crystal  symmetry  system  theory  remark  result  expt.
ZnNa2Ge2Se6  I4/mcm  -  SCAN  -  E_f -0.7 eV atom⁻¹  -
B33 NiZr  Cmcm  -  MS2  -  cell volume per atom 16 A^3/atom  volume 16.65 Å³/atom (diffraction)
fcc Cs  -  -  RPBE  -  cell volume per atom 132 A^3/atom  Cs (Im-3m): volume 110.45 Å³/atom (5 K, diffraction)
1T-ZrS2  -  -  r2SCANh  -  unit-cell edge length a 3.688 Å; length of lattice vector c 6.108 Å  a = 3.661, c = 5.815 Å
CuNd2BaO5  P4/mbm  -  HSE06  4f moments left out  Cu spin moment 0.69 μ_B  -
hcp Tm  P63/mmc  -  rev-vdW-DF2  -  shear modulus (isotropic average) 31.8 GPa; polycrystalline elastic modulus E 78.2 GPa; isotropic Poisson's ratio 0.230; single-crystal elastic constant C11 90.7 GPa; single-crystal elastic constant C12 27.9 GPa; single-crystal elastic constant C13 25.2 GPa  shear modulus 30.5 GPa (CRC handbook value), Young's modulus 74 GPa (CRC handbook value), Poisson's ratio 0.213 (polycrystal, 295 K), C11 92.5 GPa (ultrasonic velocities at room temperature), C12 33.5 GPa (ultrasonic velocities at room temperature)
monoclinic CuF2  P21/c  -  revPBE  -  unit-cell edge length a 3.672 Å; length of lattice vector b 4.662 Å; length of lattice vector c 5.389 Å; angle β between lattice vectors a and c 117.84 degrees  a = 3.294, b = 4.568, c = 5.358 Å (4.2 K, neutron powder diffraction, on the paper's own axes)
cubic SnBaO3  -  -  MS2  -  single-crystal elastic constant C33 277 GPa; single-crystal elastic constant C44 95.1 GPa; single-crystal elastic constant C66 95.1 GPa  -
GaSm4SbS9  Aea2  -  OFR2  -  unit-cell edge length a 13.590 Å; length of lattice vector b 13.920 Å; length of lattice vector c 14.193 Å  a = 13.64, b = 13.983, c = 14.166 Å (293 K, diffraction, on the paper's own axes)
Ni3TeO6  R3  -  r²SCAN  -  crystal cohesive energy 4.50 eV atom⁻¹  -
EuKGeS4  P21  -  PBE+D3  -  magnetic moment 0.9 μB/atom  -
GaZrPd2  Fm-3m  -  LDA  -  unit-cell edge length a 6.315 Å  a = 6.375 Å (polycrystal, powder XRD)
CdTe  -  r2SCAN+rVV10 optimized structure  QSGW  -  calculated E_gap 2.1 eV  band gap 1.43 eV (zincblende, 298 K)
CrSc3O6  R-3  -  AM05  without LO-TO splitting  highest optical phonon frequency at Γ 674 cm⁻¹  -
hexagonal CdSe  -  -  MS2  -  cell volume per atom 29 A^3/atom  volume 28.05 Å³/atom (diffraction)
MgO  -  -  r2SCAN+D3  -  static εr 9  static permittivity 9.6 (cubic)